DFT results

At the DFT (LDA) level, a slab cut parallel to the (0001) plane of Pt2Au (about 14 Å thick ({111} on the underlying cubic axes), with Ni for the outermost Pt) shows a net spin moment of 0.00 μ_B/atom.
According to DFT-r2SCAN, the (100) surface of CoTi2Si2 (P4/mbm) (5.9 Å film) has a mean nearest-neighbour distance of 2.393 angstrom, a film thickness (nucleus to nucleus) of 4.983 angstrom and a shortest interatomic distance of 2.248 angstrom.
At the DFT-r2SCAN level, Ra2LaOsO6 (110) (Fm-3m, no. 225) (6.1 Å film) (remark: not the ground state) shows a net spin moment of 0.30 μ_B/atom.
At the MACE-MPA-0 (machine-learned potential) level, K2TlBr3 (001) (Immm, no. 71) (13.9 Å film) shows a specific surface energy of 0.23 J m-2.
According to DFT-r2SCAN, La substituting for Sr in Sr2MgPd3Ge4 (C222) (1 in 6) has a substitution energy of -0.93 eV.
According to DFT-r2SCAN, a Fe_{Si} center in SiO2 (P6322, no. 182) (1 in 12) (remark: doubtful) has a substitution energy of 6.89 eV.
At the HISS level, MnGe (P6/mmm) shows a density of states within about 0.2 eV of the Fermi energy of 0.368 states/eV per atom, an electron spin polarization in an energy window around E_F of -13.82 % and a highest spin moment of any atom of 3.425 μ_B. When MnGe (P213) is measured, the ordered moment is 1.81 μB (for Mn, in a model of a helix of constant moment, at 1.8 K, by neutron diffraction, on a powder).
At the r2SCAN+rVV10 level, L12 Ni3Sn shows a density of states within about 0.4 eV of the Fermi energy of 0.761 states/eV per atom.
At the r2SCAN+SOC level, a La_{Ag}[0] center in La5AgSn2 (I4/mmm, no. 139) (32-atom cell) shows a density of states within about 0.4 eV of the Fermi energy of 1.019 states/eV per atom.
At the TPSS level, the (100) surface of In2AlPAs2 (I-4m2) (6.2 Å film) (remark: doubtful: it includes the strain energy of another functional's geometry) shows a specific surface energy of 0.62 J m-2.
According to DFT-HSE06, La2Rh4Ga3Al (C222) has a density of states within about 0.4 eV of the Fermi energy of 0.424 states/eV per atom.
At the DFT-r2SCAN level, a V_{Y}[0] center in Y2Ir4RhB4 (Fmmm, no. 69) (33-atom cell) shows a mean radial shift ⟨Δr⟩ of the defect's first neighbours (negative if inward) of 0.000 angstrom and a maximum change in position of a host atom of 0.428 angstrom.
According to r2SCAN+SOC, the (110) surface of MgSc2Ir (P4/mmm) (4.4 Å film) has a density of states within about 0.2 eV of the Fermi energy of 0.835 states/eV per atom.
According to DFT-PBEsol, Mo3Zn2N (P4132, no. 213) (remark: without LO-TO splitting) has a highest-frequency Γ mode without LO–TO splitting of 598 cm-1.
According to DFT-r2SCAN, the (110) surface of CrB-type HfAl (Cmcm) (12.3 Å film) has a specific surface energy of 2.32 J m-2.
According to DFT-PBEsol, a V_{Ca}[0] center (site 2 of 3) in Ca3Y (P4/nmm, no. 129) (32-atom cell) has a density of states within about 0.4 eV of the Fermi energy of 1.314 states/eV per atom.
According to SevenNet-0 (machine-learned potential), Zr5Ti2N7 (R-3m, no. 166) has a VRH shear modulus G of 105.3 GPa, a Hill Young's modulus E_H of 278.4 GPa, a second-order elastic constant C11 of 397.4 GPa, a second-order elastic constant C12 of 183.8 GPa, a second-order elastic constant C13 of 210.0 GPa and a second-order elastic constant C33 of 342.0 GPa.
According to HISS, PdNiCu2 (10-10) (R-3m, no. 166) (6.0 Å film) has a net spin moment of 0.27 μ_B/atom.
According to DFT-r2SCAN, Hf substituting for Zr (site 1 of 4) in Zr5Ti3N8 (Cmm2) (1 in 10) has a cell length a of 6.316 angstrom, a b-axis length of 8.942 angstrom, a c of 6.309 angstrom, an average of the 6 shortest interatomic distances from the doping site of 2.207 angstrom and a volumetric strain based on volume per atom of -0.262 %.
According to DFT-r2SCAN, B4P2AsSb (R3m, no. 160) has a formation enthalpy of -0.07 eV per atom.
At the mBEEF level, TiRh2Al (100) (I4/mmm, no. 139) (4.1 Å film) (remark: doubtful: it includes the strain energy of another functional's geometry) shows a specific surface energy of 2.24 J m-2.
At the rev-vdW-DF2 level, Al substituting for Co in WCo (P63/mmc) (1 in 18) shows a density of states within about 0.4 eV of the Fermi energy of 0.941 states/eV per atom.
According to M06, CsLiCdO2 (C2/m, no. 12) has a calculated band gap of 3.48 eV.
According to DFT-HSE06, a neutral S vacancy in Hg3ZnS2Se2 (Cmm2) (32-atom cell) has a calculated maximum bandgap in the neighbourhood of the Fermi energy of 1.497 eV and a calculated HOMO-LUMO gap of 1.497 eV.
According to DFT-r2SCAN, Ti2TaFe (P4/mmm, no. 123) has a cell length a of 2.971 angstrom, a c of 6.863 angstrom, a mass density of 9.117 g/cm3, a mean nearest-neighbour distance of 2.638 angstrom and a shortest interatomic distance of 2.555 angstrom.
According to GFN1-xTB (tight binding), Ga substituting for C (site 2 of 2) in Si7C (Cm) (1 in 4) has a density of states within about 0.4 eV of the Fermi energy of 0.242 states/eV per atom.
According to HISS, Pd2Au2Al (110) (I4/mmm, no. 139) (8.2 Å film) (remark: doubtful: it includes the strain energy of another functional's geometry) has a specific surface energy of 1.23 J m-2.
According to DFT-HSE06, AgAlS2 (P3m1, no. 156) has a second-order elastic constant C44 of 22.34 GPa, a Voigt-Reuss-Hill Poisson ratio ν_VRH of 0.315, a longitudinal sound velocity v_l (polycrystalline) of 5.323 km s⁻¹, a S-wave velocity of the polycrystalline material of 2.769 km s⁻¹ and an elastic-constant Debye temperature T_D of 349.9 K.
At the r2SCAN+SOC level, the (100) surface of Mg2Pd5Al (Pbam) (13.5 Å film) shows a density of states within about 0.2 eV of the Fermi energy of 0.305 states/eV per atom.
At the DFT (LDA) level, Ti10Ge3Si3 (P-62m) shows a density of states within about 0.4 eV of the Fermi energy of 0.762 states/eV per atom.
According to HISS, ordered In0.2Al0.8P (100) (I-4, no. 82) (13.1 Å film) has a conduction band minimum below the vacuum level of 4.14 eV.
According to r2SCAN+SOC, TiPdZn2 (110) (F-43m, no. 216) (4.3 Å film) has a specific surface energy of 1.55 J m-2.